Simulation summary

strontium zirconate (SrZrO₃) (space group #99) by PET-OMat-S (machine-learned potential) → volume 14.6 Å³ per atom [measured: SrZrO3 (Pnma): volume 13.79 Å³/atom (diffraction)]
Mg₄SnSiO₈ (space group #216) by PBE (remark: without LO-TO splitting) → highest Γ-point phonon frequency 757 cm-1
CdZnSSe (space group #156), +3% equibiaxial strain in (112̄0) by GLLB-SC → calculated minimum direct band gap 1.308 eV [measured: Cd0.5Zn0.5S0.5Se0.5 (wurtzite, P63mc): band gap 2.43 eV (film, 300 K, optical transmission)]
8H-silicon carbide, +1% equibiaxial strain in (0001) by PBEsol (remark: without LO-TO splitting) → highest Γ-point phonon frequency 933 cm-1 [measured: unstrained SiC (3C (zinc blende), F-43m): highest zone-centre phonon 797.5 cm⁻¹ (292 K, FTIR reflectance)]
YGa2 (space group P6/mmm) by PBE → D(E) averaged from about 0.2 eV below to about 0.2 eV above E_F 0.418 states/eV per atom, Fermi velocity averaged over the Fermi surface 6.359 10⁵ m/s, direction-averaged Drude plasma frequency 4.785 eV, basal-plane Drude plasma energy ħω_p 5.050 eV, intraband plasma frequency ω_p (E ∥ c) 4.205 eV, directionally averaged resistivity–mean free path product 14.87 10⁻¹⁶ Ω m²
Hg₂MgSTe₂ (space group #44), -1% uniaxial deformation along [100] by MACE-MPA-0 (machine-learned potential) → lowest zone-center optical phonon frequency (negative if imaginary) 16.77 cm-1
Ga4AlPAs4 (space group R3m), -1% biaxial strain in the (0001) plane by GFN1-xTB (tight binding) → strain energy E_s 1.897 meV/atom, avg. in-plane stress (+ = tension) -1.336 GPa
Pb₆C₅Ge (space group #25) by optB86b-vdW → calculated bandgap 0.00 eV